{"formula": "Ga3NPSb", "sg": "P3m1", "xc": "PBEsol", "length of lattice vector a [Å]": 3.756, "unit-cell edge length c [Å]": 9.605, "ρ_calc [g/cc]": 5.320, "average nearest-neighbor distance [Å]": 2.212}
{"formula": "HfZr2PbO8", "sg": "I-42m", "case": "at 10 GPa", "xc": "r2SCAN", "length of lattice vector a [Å]": 5.071, "unit-cell edge length c [Å]": 10.38, "ρ_calc [g/cc]": 8.664, "average nearest-neighbor distance [Å]": 2.068, "minimum distance from O to its nearest neighbors [Å]": 2.062, "distance from O to its farthest first-shell neighbor [Å]": 2.100}
{"formula": "GaAl5As5Sb", "sg": "P3m1", "xc": "r2SCAN", "length of lattice vector a [Å]": 4.072, "unit-cell edge length c [Å]": 19.96, "ρ_calc [g/cc]": 4.061, "average nearest-neighbor distance [Å]": 2.472}
{"formula": "TaNbP2", "sg": "Pmm2", "xc": "r2SCAN", "length of lattice vector a [Å]": 3.331, "b lattice parameter [Å]": 3.331, "unit-cell edge length c [Å]": 11.43, "ρ_calc [g/cc]": 8.796, "average nearest-neighbor distance [Å]": 2.532, "minimum distance from Ta to its nearest neighbors [Å]": 2.527}
{"formula": "Hf2Ta3Pt", "sg": "R-3m", "xc": "r2SCAN", "length of lattice vector a [Å]": 5.430, "unit-cell edge length c [Å]": 13.47, "ρ_calc [g/cc]": 15.86, "average nearest-neighbor distance [Å]": 2.874}
{"formula": "zinc silicate phase II", "xc": "HSE06", "length of lattice vector a [Å]": 7.030, "unit-cell edge length c [Å]": 6.471, "ρ_calc [g/cc]": 4.628, "average nearest-neighbor distance [Å]": 1.731, "average distance between Si and its 4 nearest neighbours [Å]": 1.636, "lab value": "a = 7.007, c = 6.464 Å (diffraction structure refinement); Zn2SiO4 (willemite, R-3): density 4.04 g/cm³ (specific gravity of natural mineral)"}
{"formula": "ScAuAg2", "sg": "P4mm", "xc": "r2SCAN", "length of lattice vector a [Å]": 3.450, "unit-cell edge length c [Å]": 6.180, "ρ_calc [g/cc]": 10.33, "average nearest-neighbor distance [Å]": 2.834}
{"formula": "MgCd2HgS4", "sg": "I-42m", "xc": "r2SCAN", "length of lattice vector a [Å]": 5.826, "unit-cell edge length c [Å]": 11.69, "ρ_calc [g/cc]": 4.837, "average nearest-neighbor distance [Å]": 2.488, "minimum distance from Hg to its nearest neighbors [Å]": 2.573, "distance from Hg to its farthest first-shell neighbor [Å]": 2.573}
{"formula": "LaPd2Pt2Ag", "sg": "Imm2", "xc": "r2SCAN", "length of lattice vector a [Å]": 5.373, "b lattice parameter [Å]": 5.389, "unit-cell edge length c [Å]": 7.653, "ρ_calc [g/cc]": 12.73, "average nearest-neighbor distance [Å]": 2.834, "average distance between Pt and its 6 nearest neighbours [Å]": 2.694}
{"formula": "GaAl2N3", "sg": "P4/nmm", "case": "under biaxial strain of -2.4% in the (110) plane", "xc": "r2SCAN", "length of lattice vector a [Å]": 2.896, "unit-cell edge length c [Å]": 12.04, "ρ_calc [g/cc]": 5.456, "average nearest-neighbor distance [Å]": 1.970, "minimum distance from Al to its nearest neighbors [Å]": 1.952, "distance from Al to its farthest first-shell neighbor [Å]": 2.095}
{"formula": "Zr6Ga2Al", "sg": "P-62m", "xc": "r2SCAN", "length of lattice vector a [Å]": 7.569, "unit-cell edge length c [Å]": 3.796, "ρ_calc [g/cc]": 6.293, "average nearest-neighbor distance [Å]": 2.855}
{"formula": "In3GaTeS3", "sg": "Pm", "case": "under biaxial strain of +0.5% in the (001) plane", "xc": "r2SCAN", "length of lattice vector a [Å]": 4.921, "b lattice parameter [Å]": 4.023, "unit-cell edge length c [Å]": 10.66, "ρ_calc [g/cc]": 5.018, "average nearest-neighbor distance [Å]": 2.514, "minimum distance from Ga to its nearest neighbors [Å]": 2.326}
{"formula": "YSeO3F", "sg": "P2_1/m", "case": "+1.5% uniaxial deformation along [100]", "xc": "r2SCAN", "length of lattice vector a [Å]": 4.451, "b lattice parameter [Å]": 7.007, "unit-cell edge length c [Å]": 6.538, "ρ_calc [g/cc]": 3.852, "average nearest-neighbor distance [Å]": 1.868, "minimum distance from Y to its nearest neighbors [Å]": 2.216}
{"formula": "AgTaCl6", "sg": "R-3", "case": "under biaxial strain of +0.75% in the (0001) plane", "xc": "HSE06", "length of lattice vector a [Å]": 6.552, "unit-cell edge length c [Å]": 17.52, "ρ_calc [g/cc]": 3.836, "average nearest-neighbor distance [Å]": 2.411, "minimum distance from Cl to its nearest neighbors [Å]": 2.355, "distance from Cl to its farthest first-shell neighbor [Å]": 2.355}
{"formula": "MoVTe4", "sg": "P-6m2", "xc": "r²SCAN+rVV10", "length of lattice vector a [Å]": 3.572, "unit-cell edge length c [Å]": 14.07, "ρ_calc [g/cc]": 7.021, "average nearest-neighbor distance [Å]": 2.713, "minimum distance from Te to its nearest neighbors [Å]": 2.700, "distance from Te to its farthest first-shell neighbor [Å]": 2.727}
{"formula": "In3Al2P2Sb3", "sg": "R3m", "case": "-1.5% biaxial strain in the (0001) plane", "xc": "r2SCAN", "length of lattice vector a [Å]": 4.280, "unit-cell edge length c [Å]": 53.58, "ρ_calc [g/cc]": 4.839, "average nearest-neighbor distance [Å]": 2.575, "minimum distance from In to its nearest neighbors [Å]": 2.561, "distance from In to its farthest first-shell neighbor [Å]": 2.833}
{"formula": "BiCuO4", "sg": "Cmmm", "case": "under biaxial strain of +0.5% in the (001) plane", "xc": "r2SCAN", "length of lattice vector a [Å]": 6.547, "b lattice parameter [Å]": 6.568, "unit-cell edge length c [Å]": 3.273, "ρ_calc [g/cc]": 7.941, "average nearest-neighbor distance [Å]": 1.972, "minimum distance from O to its nearest neighbors [Å]": 1.897}
{"formula": "Sn4GeSeTe4", "sg": "R3m", "xc": "r2SCAN", "length of lattice vector a [Å]": 4.376, "unit-cell edge length c [Å]": 56.01, "ρ_calc [g/cc]": 6.098, "average nearest-neighbor distance [Å]": 2.967}
{"formula": "chalcopyrite-type zinc tin antimonide", "case": "under biaxial strain of +3.6% in the (001) plane", "xc": "r2SCAN", "length of lattice vector a [Å]": 6.539, "unit-cell edge length c [Å]": 12.23, "ρ_calc [g/cc]": 5.433, "average nearest-neighbor distance [Å]": 2.730, "minimum distance from Sn to its nearest neighbors [Å]": 2.862, "distance from Sn to its farthest first-shell neighbor [Å]": 2.862, "lab value": "unstrained ZnSnSb2 (chalcopyrite, I-42d): a = 6.273, c = 12.546 Å (298 K), density 5.752 g/cm³ (X-ray)"}
{"formula": "cubic aluminum nitride", "sg": "F-43m", "case": "at 3 GPa", "xc": "r2SCAN", "length of lattice vector a [Å]": 4.347, "ρ_calc [g/cc]": 3.314, "average nearest-neighbor distance [Å]": 1.882, "minimum distance from N to its nearest neighbors [Å]": 1.882, "distance from N to its farthest first-shell neighbor [Å]": 1.882, "volumetric strain [%]": -1.367, "lab value": "AlN (wurtzite, P63mc) at ambient pressure: density 3.26 g/cm³ (300 K); AlN (zincblende, F-43m) at ambient pressure: a = 4.38 Å (metastable polytype)"}
{"formula": "1T-titanium ditelluride", "sg": "P-3m1", "xc": "r²SCAN+D3(BJ)", "length of lattice vector a [Å]": 3.781, "unit-cell edge length c [Å]": 6.538, "ρ_calc [g/cc]": 6.218, "average nearest-neighbor distance [Å]": 2.760, "minimum distance from Ti to its nearest neighbors [Å]": 2.760, "distance from Ti to its farthest first-shell neighbor [Å]": 2.760, "lab value": "a = 3.76, c = 6.52 Å (CdI2 type), density 6.26 g/cm³ (CdI2 type, X-ray diffraction)"}
{"formula": "ZrTaSi", "sg": "I4/mmm", "xc": "r2SCAN", "length of lattice vector a [Å]": 3.843, "unit-cell edge length c [Å]": 14.74, "ρ_calc [g/cc]": 9.158, "average nearest-neighbor distance [Å]": 2.751, "average distance between Si and its 9 nearest neighbours [Å]": 2.772}
{"formula": "GaO", "sg": "Imm2", "xc": "r2SCAN", "length of lattice vector a [Å]": 3.082, "b lattice parameter [Å]": 8.151, "unit-cell edge length c [Å]": 4.870, "ρ_calc [g/cc]": 4.653, "average nearest-neighbor distance [Å]": 1.891, "minimum distance from O to its nearest neighbors [Å]": 1.891}
{"formula": "Al3AsTe2", "sg": "C2/m", "xc": "PBEsol", "length of lattice vector a [Å]": 6.822, "b lattice parameter [Å]": 12.02, "unit-cell edge length c [Å]": 3.938, "ρ_calc [g/cc]": 5.166, "average nearest-neighbor distance [Å]": 2.712, "average distance between As and its 6 nearest neighbours [Å]": 2.677}